First-principles data

DFT-r2SCAN gives the (301) facet of Fe4Co5 (space group I4/mmm) a work function of 4.86 eV. DFT-r2SCAN predicts that Zr4Ni3As8 (space group P-4m2) (remark: another defect is cheaper) has an energy of the cheapest swap of two unlike atoms of 2.66 eV. Experiment gives Na3WN3 (Cc) a formation enthalpy of -358.7 kJ/mol (high-temperature calorimetry). DFT-r2SCAN predicts that Na3WN3 (space group P21/c) (non-spin-polarized) has a formation energy of -0.51 eV per atom. DFT-HSE06 gives CeSn3O8 (space group Immm) a volume of 12.9 Å³ per atom. r²SCAN+rVV10 predicts that a neutral Bi monovacancy (V_Bi) in BiInSe2 (space group C2/m) has a change of the net moment by a vacancy of 0.00 μB. DFT-PBEsol gives La3Al2Sn2 (space group Immm) a formation energy of -0.66 eV per atom. r²SCAN+rVV10 predicts that the (110) facet of LaAsP4 (space group P21/m) has a surface energy of 0.81 J/m². the study of a defect (r²SCAN+rVV10, against HSE06's band edges) predicts that the Li interstitial (Li_i) in CuHg2InSe4 (space group Cm) has a defect's formation energy in mid-gap, under the growth that favours it of 0.16 eV and an interstitial's formation energy in mid-gap, from its element of -1.80 eV. DFT-r2SCAN predicts that Zr2Co2Al (space group Immm) has a volume of 15.9 Å³ per atom. DFT-r2SCAN gives the (100) facet of Gd4SiS3 (space group I4/mmm) an adsorption energy of whole H2 in r2SCAN of -0.20 eV. DFT-r2SCAN gives Ba3Ca3Mo2N8 (space group P212121) a density of 4.76 g/cm³, an energy above competing phases of 15 meV/atom and a cohesive energy of 5.03 eV/atom. As measured, AgScO2 (R-3m) has an optical gap of 3.8 eV (powder, diffuse reflectance). DFT-HSE06 predicts that AgScO2 (space group P63/mmc) has a calculated band gap of 3.57 eV.